DFT results

Cu2ZnSnS4 (space group I-4), +1.2% biaxial strain in the (001) plane; GGA-PBEsol (remark: without LO-TO splitting); highest zone-center phonon 334 cm-1 [experiment: unstrained Cu2ZnSnS4 (I-4): highest zone-centre phonon 352 cm⁻¹ (single crystal, polarised Raman scattering)]
SrCa2Zn3 (space group P4/mmm); r²SCAN; formation energy -0.20 eV/atom